Compound	Space group	Case	Functional	min. E_g^dir (G0W0, r2SCAN start) [eV]	E_g,dir − E_g (G0W0 on r2SCAN) [eV]	observed
Na2ZnSnSe4	I-42m	start: r²SCAN	G₀W₀@r²SCAN	3.09	0.23	-
K2NaSbSeS3	Cm	start: r²SCAN	G₀W₀@r²SCAN	3.86	0.00	-
MoS2	P6_3/mmc	start: r²SCAN	G₀W₀@r²SCAN	2.21	1.05	-
NaNbO2	P6_3/mmc	-	G₀W₀@r²SCAN	2.45	0.12	-
HgCd3Se4	P-43m	start: r²SCAN	G₀W₀@r²SCAN	1.13	0.00	-
LiInTe2	Pmc21	-	G₀W₀@r²SCAN	2.24	0.00	LiInTe2 (chalcopyrite, I-42d): band gap = 1.46 eV
Li3Zr2TiRh3Sn2Ge	Imm2	start: r²SCAN	G₀W₀@r²SCAN	1.70	0.15	-
Rb6BaPb8O12	R3	start: r²SCAN	G₀W₀@r²SCAN	3.37	0.06	-
GaN	Pm-3n	-	G₀W₀@r²SCAN	3.09	0.00	GaN (wurtzite, P63mc): band gap = 3.4 eV (optical)
As4S3	R3m	start: r²SCAN	G₀W₀@r²SCAN	3.58	0.44	-
LiBO2	I-42d	-	G₀W₀@r²SCAN	10.92	0.09	LiBO2 (P21/c): optical gap = 7.56 eV (vacuum-UV transmission cutoff)
RuN3F2	P-1	start: r²SCAN	G₀W₀@r²SCAN	4.41	0.00	-